First-principles data

With HSE06 hybrid DFT, we obtain for the neutral molybdenum vacancy (site 1 of 3) in TaMo3S7Te in P3m1 (36-atom cell, from the pure elements) (remark: doubtful: it includes the strain energy of another functional's geometry) a defect formation energy of 4.7 eV.

Calculations on the neutral phosphorus vacancy (next to 4 Ga) in ordered Ga0.75Al0.25P in I212121 (32-atom cell) with r2SCAN meta-GGA (remark: doubtful) yield a cell spin magnetic moment of 0.926 Bohr magnetons.

With DFT (PBEsol), we obtain for a neutral hafnium-on-tantalum antisite defect in Hf5Ta2C7 in P-1 (28-atom cell) (remark: doubtful: it relaxed to a cell whose proportions differ from the given one's by over 8%) a density of states within about 0.4 eV of the Fermi energy of 0.190 states/eV per atom.

Calculations on Te substituting for Al in ScAlO3 perovskite in Pnma (1 in 8) with DD-RSH-CAM (remark: doubtful) yield a calculated maximum gap around the Fermi energy of 2.738 eV.

With HISS, we obtain for a La4ZnAl2(10-11) slab in R-3m (13.4 Å film) a work function Φ of 3.0 eV.

With SOGGA11-X, we obtain for MgZn4CdHg4Se4Te6 in P1 (remark: doubtful: it includes the strain energy of another functional's geometry) a formation energy referenced to the P1 phases of Zn2CdHg2Se2Te3 and MgZn2Hg2Se2Te3 of -2.565 meV/atom.

Calculations on the (101) surface of GdZnSn2 in P4/nmm (11.9 Å film) with r2SCAN meta-GGA yield a density of states within about 0.2 eV of the Fermi energy of 0.501 states/eV per atom, a DOS spin polarization near EF of 2.65 % and a largest single-site spin moment (m_max) of 6.882 Bohr magnetons.

With HSE06 hybrid DFT, we obtain for a FePt5(110) slab in P4/mmm (7.7 Å film) (remark: doubtful: it includes the strain energy of another functional's geometry) a γ_surf of 2.0 J/m^2.

With r²SCAN+rVV10, we obtain for a neutral tellurium-on-tin antisite defect (site 2 of 2) in Sn3Te4 in R-3m (28-atom cell) a density of states within about 0.4 eV of the Fermi energy of 0.453 states/eV per atom.

Calculations on the neutral iridium vacancy (next to 3 Ca and 6 Sn) in CaIrSn in P31m (27-atom cell, from the pure elements) with DFT (PBEsol) yield a defect formation energy of 1.5 eV.

With DFT-LDA, we obtain for a TiNi5(010) slab in Cmmm (21.1 Å film) (remark: doubtful: it includes the strain energy of another functional's geometry) a γ_surf of 3.0 J/m^2.

Calculations on Ba2SrTaO6 in P21/c with HSEsol yield a density of states within about 0.4 eV of the Fermi energy of 0.577 states/eV per atom.

With r²SCAN+rVV10, we obtain for a substitutional gallium impurity at the gold site in CrPt6Au in P4/mmm (1 in 4) (remark: doubtful) a cell spin magnetic moment of 10.72 Bohr magnetons.

With GAM, we obtain for a Sr3Cu2O5(010) slab in Immm (5.9 Å film) an E_vac − E_CBM of 3.4 eV.

Measurements on undoped YInO3 (P63cm) find a band gap of 3.8 eV (powder, diffuse reflectance edge). Calculations on Pd substituting for In in YInO3 in P63cm (1 in 6) with HSE06 hybrid DFT yield a calculated maximum gap around the Fermi energy of 2.096 eV, a calculated HOMO-LUMO energy gap ΔEHL of 2.096 eV, a cell spin magnetic moment of 1 Bohr magnetons and a largest single-site spin moment (m_max) of 0.601 Bohr magnetons.

With r2SCAN meta-GGA, we obtain for Ti substituting for V in VPt7Ge2 in I4/mmm (1 in 5) a lattice constant a of 3.955 Å, a c lattice constant of 20.35 Å, a ⟨d⟩ from the doped site to its 12 NNs of 2.779 Å and a per-atom volume change ΔV/V0 of 0.134 %.

With DFT-LDA, we obtain for a substitutional nitrogen impurity at the oxygen site (site 1 of 3) in ScAg3As2O8 in C2/m (1 in 16) a cell spin magnetic moment of 1 Bohr magnetons and a largest single-site spin moment (m_max) of 0.790 Bohr magnetons.

With DFT (PBEsol), we obtain for InGaAl2S6 in R3 a longitudinal wave velocity of the polycrystalline aggregate of 6.261 km s⁻¹, a speed of sound (shear waves, polycrystal) of 3.317 km s⁻¹ and a Debye temperature (elastic) of 417.7 K.

In experiments on YBiO3 (defective fluorite-type cubic, Fm-3m), the smallest direct gap is 3.6 eV (film, spectroscopic ellipsometry and optical transmission). Calculations on a substitutional tin impurity at the bismuth site in YBiO3 in C2/c (1 in 8) with HSE06 hybrid DFT (remark: doubtful) yield a calculated maximum gap around the Fermi energy of 1.611 eV.

With r2SCAN meta-GGA, we obtain for V4Pd in Fmmm a calculated band gap of 0.0 eV.

Calculations on a substitutional molybdenum impurity at the manganese site (next to 4 Co and 4 Mn) in Mn2CoSn in F-43m (1 in 16) with HSE06 hybrid DFT yield a density of states within about 0.4 eV of the Fermi energy of 0.195 states/eV per atom, a DOS spin polarization near EF of 6.46 %, a cell spin magnetic moment of 71 Bohr magnetons and a largest single-site spin moment (m_max) of 3.987 Bohr magnetons.

Calculations on a substitutional indium impurity at the vanadium site in LuVO4 in C2/c (1 in 4) with r2SCAN meta-GGA yield a cell spin magnetic moment of 2 Bohr magnetons and a largest single-site spin moment (m_max) of 0.622 Bohr magnetons.

Calculations on Mg2ZnCd3SeSTe4 in Cm with DFT (PBEsol) yield a conduction-band effective mass of 0.10 m_0.

With r2SCAN meta-GGA, we obtain for K2UBr6 in Fm-3m a formation enthalpy of -1.9 eV/atom.